Q: What does HSE06 give for InSnCu2 (space group P-6m2, #187) (m/n superlattice, m = 3, n = 3)?
A: The E_form is 0.00 eV/atom.

Q: What does r2SCAN-L give for TaNbB3 (space group C2/m) (2 + 2 superlattice) (remark: doubtful: it includes the strain energy of another functional's geometry)?
A: The E_form is -0.73 eV/atom.

Task: estimate the r2SCAN result for BaCa2Zn2Cd2 (space group R-3m, #166).
Answer: E_form -0.24 eV/atom

Task: estimate the RPA@r2SCAN result for CaTlSeBr (space group R3m, #160).
Answer: E_form -1.65 eV/atom

Task: estimate the PBEsol result for Au2ZnGeTe4 (space group I-4, #82).
Answer: E_form -0.09 eV/atom

Task: estimate the r2SCAN-L result for Y2RuZnB (space group P4/mmm) (remark: doubtful: it includes the strain energy of another functional's geometry).
Answer: E_form -0.33 eV/atom

Q: What does r2SCAN give for NbPtGe (space group Pnma)?
A: The E_form is -0.59 eV/atom.

Q: What does TM give for MgAlGaSe4 (space group P222, #16) (m/n superlattice, m = 3, n = 3) (remark: doubtful: it includes the strain energy of another functional's geometry)?
A: The E_form is -0.86 eV/atom.

Q: What does rMS-RPBEl give for HfZrTi2Ge8 (space group Pmm2, #25) (m/n superlattice, m = 1, n = 1) (remark: doubtful: it includes the strain energy of another functional's geometry)?
A: The E_form is -0.53 eV/atom.

Q: What does SOGGA give for Co4NiPt (space group P21/m) (4 + 4 superlattice) (remark: doubtful: it includes the strain energy of another functional's geometry)?
A: The E_form is -0.01 eV/atom.

Task: estimate the vdW-DF-C09 result for LaCuHgAu (space group C2/m, #12) (m/n superlattice, m = 2, n = 2) (remark: doubtful: it includes the strain energy of another functional's geometry).
Answer: E_form -0.40 eV/atom

Task: estimate the LDA result for A15 Nb3Pt (space group Pm-3n) (remark: doubtful: it includes the strain energy of another functional's geometry).
Answer: E_form -0.40 eV/atom

Q: What does PBEsol give for BSiGeAs (space group P-4) (2 + 2 superlattice)?
A: The E_form is 0.01 eV/atom.

Task: estimate the PET-OMat-S (machine-learned potential) result for CsRb3Pt2Bi2Sb2 (space group Amm2, #38) (m/n superlattice, m = 1, n = 1).
Answer: E_form -0.38 eV/atom

Task: estimate the PBEsol result for Hf2TaWSi2 (space group Pmn2_1, #31) (m/n superlattice, m = 2, n = 2).
Answer: E_form -0.74 eV/atom

Task: estimate the r2SCAN result for Hg2Cd2S2TeSe (space group R3m, #160) (m/n superlattice, m = 1, n = 1).
Answer: E_form -0.42 eV/atom

Task: estimate the HSE06 result for Li2Lu2Pd2SiGe (space group R3m, #160) (m/n superlattice, m = 1, n = 1).
Answer: E_form -0.82 eV/atom

Task: estimate the r2SCAN+D3(BJ) result for TaPtSe4 (space group P-3m1, #164) (m/n superlattice, m = 2, n = 2).
Answer: E_form -0.65 eV/atom

Q: What does HSE06 give for Ca2PtRhSi2 (space group P-4m2, #115) (m/n superlattice, m = 1, n = 1) (remark: doubtful: it includes the strain energy of another functional's geometry)?
A: The E_form is -0.90 eV/atom.

Task: estimate the revTPSS result for Sn2Ge2SeSTe2 (space group Pm, #6) (m/n superlattice, m = 1, n = 1).
Answer: E_form -0.28 eV/atom

Q: What does r2SCAN give for FeCo2Ir2ZnGa2 (space group P4/mmm, #123) (m/n superlattice, m = 2, n = 2)?
A: The E_form is -0.28 eV/atom.

Task: estimate the PBEsol result for Pd2NiPtSi2 (space group P-4m2) (1 + 1 superlattice).
Answer: E_form -0.72 eV/atom

Q: What does RPA@r2SCAN give for L12 Pd3Pb?
A: The E_form is -0.36 eV/atom.
When it is measured, the formation enthalpy is -118.4 kJ/mol (high-temperature direct synthesis calorimetry).

Task: estimate the r2SCAN result for Mo2Fe3Co2Ni3 (space group Pc, #7) (m/n superlattice, m = 2, n = 2) (remark: doubtful: it relaxed to a cell whose proportions differ from the given one's by over 8%).
Answer: E_form 0.08 eV/atom

Task: estimate the mBEEF result for ScNi4Zn (space group F-43m, #216) (remark: doubtful: it includes the strain energy of another functional's geometry).
Answer: E_form -0.41 eV/atom

Q: What does PBEsol give for IrNi3 (space group Imm2, #44)?
A: The E_form is 0.04 eV/atom.

Task: estimate the LDA result for Li2Se2AsPS2 (space group Pm, #6) (m/n superlattice, m = 3, n = 3).
Answer: E_form -0.67 eV/atom

Task: estimate the r2SCAN result for Ti2W4MnCo (space group P2_1/m, #11) (m/n superlattice, m = 2, n = 2) (remark: doubtful: it includes the strain energy of another functional's geometry).
Answer: E_form -0.03 eV/atom

Q: What does r2SCAN give for Cu4SnGeS2Te4 (space group Pmm2) (1 + 1 superlattice)?
A: The E_form is -0.21 eV/atom.

Task: estimate the MACE-MPA-0 (machine-learned potential) result for CuScS2 (space group I-42d).
Answer: E_form -1.14 eV/atom

Task: estimate the SevenNet-l3i5 (machine-learned potential) result for MoWB4 (space group R3m, #160) (m/n superlattice, m = 1, n = 1).
Answer: E_form -0.41 eV/atom

Task: estimate the PBEsol result for Cs6TeSe5 (space group P31m, #157).
Answer: E_form -0.94 eV/atom